Computed values

r²SCAN predicts that Ti4TaV3Mn2 in Amm2 (+1% uniaxial strain along [100]) has a cell volume per atom of 15 Å3/atom. PET-OMAD-S (machine-learned potential) predicts that GaAl7As8 in P3m1 has a cell volume per atom of 23 Å3/atom. OFR2 predicts that delafossite RhPdO2 (-3% uniaxial strain along [11-20]) has a cell volume per atom of 12 Å3/atom. LDA gives TaO in R-3m (at 4 GPa) a cell volume per atom of 10 Å3/atom. As measured, TaO (Fm-3m) at ambient pressure has a volume of 10.50 Å³/atom (diffraction). HSE predicts that Ba2TlTaO6 in Fm-3m has a cell volume per atom of 15 Å3/atom. AM05 gives FeAl in Imma a cell volume per atom of 12 Å3/atom. Experimentally, FeAl (Pm-3m) has a volume of 12.32 Å³/atom (diffraction). GGA-PBEsol predicts that SnGeSe4 in P-42c has a cell volume per atom of 28 Å3/atom. r²SCAN gives Ba2CuO2F in R-3m (+2% biaxial strain in the (0001) plane) a cell volume per atom of 22 Å3/atom. r2SCAN+SOC predicts that Mg4Pt2GaGe in P-6m2 has a cell volume per atom of 18 Å3/atom. r²SCAN predicts that In in Cmcm has a cell volume per atom of 27 Å3/atom. Measurements on In (I4/mmm) find a volume of 26.02 Å³/atom (diffraction). PET-OMat-S (machine-learned potential) predicts that Ti4CSb2P in P-3m1 has a cell volume per atom of 16 Å3/atom. HSE gives Zr4CO in P2/m a cell volume per atom of 17 Å3/atom.